First-principles data

| compound | space group | case | theory | remark | result | lab value |
|---|---|---|---|---|---|---|
| Sr3Sc2Cu2O5Se2 | I4/mmm | - | MACE-MPA-0+D3(BJ) (machine-learned potential) | - | softest optical mode frequency at q = 0 (negative if unstable) -47.50 cm⁻¹ | - |
| cubic rubidium hexafluorotantalate | Fm$\bar{3}$m, No. 225 | +2% uniaxial strain parallel to [001] | DFT (PBEsol) | - | static relative permittivity 3.8 | - |
| monoclinic AuKRbAs | P2$_{1}$/m, No. 11 | - | rev-vdW-DF2 | - | cell volume per atom 30.8 Å³ per atom | - |
| rhombohedral TiHfMg$_{2}$O$_{6}$ | R3, No. 146 | +1.5% strain along the [0001] axis, no transverse cell relaxation | HSE06 hybrid DFT | - | theoretical minimum direct band gap 5.472 eV | - |
| hexagonal NbZr$_{2}$C | P$\bar{6}$m2, No. 187 | - | optB88-vdW | - | density of states within about 0.2 eV of the Fermi energy 1.024 states/eV per atom | - |
| rhombohedral NiGeF$_{6}$ | R$\bar{3}$, No. 148 | - | DFT (PBEsol) | - | K$_{0}$ 39 GPa | - |
| KRbLaYTe4 | P2/m | -0.8% biaxial strain in the (001) plane | PET-OMat-S (machine-learned potential) | without LO-TO splitting | maximum zone-center phonon frequency (no LO-TO splitting) 158 cm⁻¹ | - |
| Pd3Ag | Pm-3m | -0.75% biaxial strain in the (001) plane | HSE06 hybrid DFT | - | softest optical mode frequency at q = 0 (negative if unstable) 137.4 cm⁻¹ | - |
| orthorhombic AlSc$_{2}$N$_{3}$ | Immm, No. 71 | under 5 GPa | PET-OMat-S (machine-learned potential) | - | cell volume per atom 10.4 Å³ per atom | - |
| IrN2 | P21/c | - | r2SCAN meta-GGA | - | cell volume per atom 9.2 Å³ per atom | - |
| Ba2SnO4 | Fddd | - | HSE06 hybrid DFT | - | cell volume per atom 20.2 Å³ per atom | Ba2SnO4 (I4/mmm): volume 16.17 Å³/atom (diffraction) |
| tetragonal Zn$_{2}$CdMgS$_{4}$ | P$\bar{4}$2m, No. 111 | - | HSE06 hybrid DFT | - | theoretical bandgap energy 3.20 eV | - |